DFT results

Within HSE06@PBE, Mg2SiGeO6 [No. 8] is found to have a calculated band gap of 5.27 eV.
Within DFT (PBE), PdAg2O2 [No. 71] (ε_biax = +2.4% in the (001) plane) is found to have a calculated band gap of 0.00 eV.
HfPbO3 [No. 38] was studied in HSE06 hybrid DFT, where its calculated band gap equals 3.71 eV. Measurements on HfPbO3 (perovskite, Pbam) find a band gap of 3.4 eV (optical measurement).
Nb2Ta2HfN5 [No. 107] (ε_biax = -0.8% in the (001) plane) was studied in DFT (PBEsol), where its calculated band gap equals 0.00 eV.
MgZn5Se6 [P3m1] (+0.8% biaxial strain in the (10-10) plane) was studied in DFT-LDA, where its calculated band gap equals 1.29 eV.
Within DFT (PBEsol), In4Pd3Au [No. 156] is found to have a calculated band gap of 0.00 eV.
Within r2SCAN0, NbBiLi2O6 [No. 38] is found to have a calculated band gap of 2.92 eV.
A 2D slab of ZrHfS4 (uniaxial strain of +3.6% parallel to the shortest primitive vector, no Poisson relaxation) was studied in HSE06@PBE, where its calculated band gap equals 2.30 eV.
Within r2SCAN meta-GGA, PbTlMg10 [No. 5] is found to have a calculated band gap of 0.00 eV.
chalcopyrite ZnGeAs2 (under uniaxial strain of -3% in the [001] direction) was studied in PBE+D3(BJ) (remark: doubtful: the gap is so narrow that the bands may be crossed or inverted), where its calculated band gap equals 0.13 eV. Measurements on unstrained ZnGeAs2 (chalcopyrite, I-42d) find a band gap of 1.15 eV (300 K).
In3Ag5O4 [P2] was studied in DFT (PBE), where its calculated band gap equals 0.00 eV.
Within HSE06@PBE, In2S3 [No. 166] is found to have a calculated band gap of 1.21 eV. Experiment gives In2S3 (I41/amd) a band gap of 2.1 eV.